Computed values

Formula  Symmetry  System  experiment  Functional  Remark  Result
molybdomenite (lead selenite)  -  (001) plane strained biaxially by -0.8%  unstrained PbSeO3 (P21/m): band gap 3.17 eV  HSE06@PBE  -  calculated smallest direct gap 3.926 eV
trigonal germanium monohydride (GeH)  P-3m1, trigonal  with the lattice vectors of SiH  -  HSE06@PBE  -  calculated smallest direct gap 2.428 eV
In2Al3As5  C2  +1% biaxial strain in the (001) plane  -  r²SCAN  -  calculated smallest direct gap 1.197 eV
α-chromium  -  -  shear modulus 115 GPa (bcc, polycrystal), Young's modulus 279 GPa (300 K, bulk), C11 350 GPa (single crystal, 293 K), C12 67.8 GPa (single crystal, 293 K)  revPBE  doubtful  average DOS within approximately ±0.2 eV of the Fermi level 0.705 states/eV per atom; average v_F 5.145 10⁵ m/s; modulus of rigidity (Hill average) 125.1 GPa; isotropic Young's modulus in the Voigt–Reuss–Hill (VRH) scheme 321.4 GPa; second-order elastic constant C11 478.0 GPa; second-order elastic constant C12 133.8 GPa
CaCO3  R3m  -  -  HSE  -  calculated smallest direct gap 6.412 eV
rock-salt lead selenide  -  +1.6% equibiaxial strain in (001), other strain components zero  unstrained PbSe (Fm-3m): electron mass 0.3 m_e (average weighted mass)  PW91  -  m_e* 0.14 m0
rhombohedral In4BP3Sb2  R3m, rhombohedral  -  -  PET-OMat-S (machine-learned potential)  -  mean atomic volume 27.0 Å³/atom
GeSi5N8  F-43m  -  -  GGA-PBEsol  -  E_form -1.04 eV per atom
tetragonal TiNiCuGa  P4mm, tetragonal  -  -  GGA-PBE  -  mean atomic volume 13.8 Å³/atom
tetragonal ordered In0.5Sc0.5N  P4/mmm, tetragonal  -  -  GGA-PBEsol  -  calculated smallest direct gap 0.634 eV
monoclinic ordered Sn0.5Si0.5O2  P2, monoclinic  (010) plane strained biaxially by +0.8%  -  r²SCAN  -  hole effective mass (harmonic mean over directions) 5.322 m0
brownmillerite barium indate  -  ε_[100] = +1%, uniaxial  Ba2In2O5 (Ima2): optical gap 2.94 eV (at an unstated temperature, by diffuse reflectance spectroscopy, on a polycrystal)  GGA-PBEsol  -  calculated energy band gap 0.93 eV
monoclinic Hf2TaNbC4  C2/m, monoclinic  +3% equibiaxial strain in (001), other strain components zero  -  MACE-MPA-0 (machine-learned potential)  -  energy relative to the unstrained structure 48.63 meV/atom; direction-averaged in-plane stress σ_ip (positive for tension) 20.20 GPa
tetragonal potassium niobate  -  uniaxial ε_[100] = +2.4%, ε_⊥ = 0  unstrained KNbO3 (Amm2): electronic permittivity 4.5 (single crystal, at 1060 nm, square of refractive index at 1.06 um), refractive index 2.33 (at 633 nm)  GGA-PBEsol  -  min. optical phonon freq. at Γ (imag. as negative) -252.4 cm-1; average high-frequency dielectric constant 5.880; orientationally averaged refractive index in the long-wavelength limit 2.425
Ta2NbVGe2  P3m1  -  -  GGA-PBE  -  average DOS within approximately ±0.4 eV of the Fermi level 0.638 states/eV per atom
cubic SrTiO3  Pm-3m  -1% uniaxial strain along [001]  -  rigid-ion Morse (force field)  -  energy relative to the unstrained structure 0.670 meV/atom; uniaxial stress (+ tensile, − compressive) -1.797 GPa
monoclinic IrNi3GeSi3  Pm, monoclinic  (001) plane strained biaxially by -0.75%  -  revPBE  -  average DOS within approximately ±0.2 eV of the Fermi level 0.276 states/eV per atom
rhombohedral PbCdSeTe  R3m, rhombohedral  (0001) plane strained biaxially by -1%  -  GGA-PBE  -  mean atomic volume 28.8 Å³/atom
cubic carbon (C)  Fd-3m, cubic  -  Poisson's ratio 0.07 (diamond, CVD), Knoop hardness 7000 kgf/mm² (diamond, natural), longitudinal speed of sound 18500 m/s (diamond), transverse speed of sound 12.304 km/s (cubic, 0 K), Debye temperature 1860 K (diamond, approximate)  GGA-PBEsol  -  ν (Hill average) 0.077; Vickers hardness (empirical model) 77.50 GPa; longitudinal wave velocity of the polycrystalline aggregate 17.85 km s⁻¹; S-wave velocity of the polycrystalline material 12.09 km s⁻¹; Debye temperature from elastic constants 2201 K
tetragonal NaAuCl2  P4/mmm, tetragonal  -  -  SevenNet-0 (machine-learned potential)  -  mean atomic volume 21.9 Å³/atom
2H-tin disulfide  P-3m1, trigonal  -  -  DFT-LDA  -  mean atomic volume 21.7 Å³/atom
tetragonal ordered Sc0.5Al0.5N  P4/mmm, tetragonal  -  -  PET-OMAD-S (machine-learned potential)  -  min. optical phonon freq. at Γ (imag. as negative) 191.4 cm-1
cubic Ni2Zn3Si  Fd-3m, cubic  at 6 GPa  -  GGA-PBE  -  mean atomic volume 12.4 Å³/atom
cubic GeTe  Fm-3m  -  volume 27.27 Å³/atom (diffraction)  PET-OMat-S (machine-learned potential)  -  mean atomic volume 27.0 Å³/atom